When CoFe (phase not stated) is measured, the band gap is 0 eV (metallic, no gap).
Q: What does DFT (LDA) give for orthorhombic CoFe (Imma, No. 74)?
A: The theoretical band gap is 0.00 eV.

In the lab, BN (P-6m2) shows an optical gap of 6.1 eV (film, 1 layer, 10 K, deep-UV reflectance and photoluminescence).
Q: What does rev-vdW-DF2 give for a sheet of hexagonal boron nitride (P-6m2, No. 187) (2L)?
A: The theoretical band gap is 4.38 eV.

Q: What does PW91 give for a (0001)-oriented trigonal NbMo2 surface (P-3m1, No. 164) (14.0 Å slab)?
A: The theoretical band gap is 0.00 eV.

Q: What does PBEsol+D3 give for a sheet of tolbachite (copper dichloride) (2L) (remark: doubtful: the gap is so narrow that the bands may be crossed or inverted)?
A: The theoretical band gap is 0.06 eV.